1. lithium manganese arsenide LiMnAs [Fddd, No. 70]: r²SCAN cell volume per atom 18.0 Å³ per atom [experiment: LiMnAs (P4/nmm): volume = 18.72 Å³/atom (diffraction)]
2. Rh3Zn5 intermetallic [Cmmm, No. 65]: r²SCAN+rVV10 cell volume per atom 13.2 Å³ per atom
3. sodium manganese zinc phosphide Na3Mn2ZnP3 [P3m1, No. 156]: r²SCAN+rVV10 cell volume per atom 20.0 Å³ per atom
4. TiMnSn intermetallic [P4/nmm, No. 129]: r²SCAN cell volume per atom 18.6 Å³ per atom
5. rubidium iron fluoride RbFe2F6 [Imma, No. 74]: r²SCAN+U cell volume per atom 15.7 Å³ per atom [experiment: RbFe2F6 (Pnma): volume = 14.78 Å³/atom (296 K, diffraction)]
6. RaMg2Bi2 intermetallic [P-3m1, No. 164]: r²SCAN+rVV10 cell volume per atom 35.1 Å³ per atom
7. Hf4NiIr3 intermetallic [Amm2, No. 38]: r²SCAN cell volume per atom 17.4 Å³ per atom
8. Zn3Sn2ON4 [Cc, No. 9]: r²SCAN cell volume per atom 13.2 Å³ per atom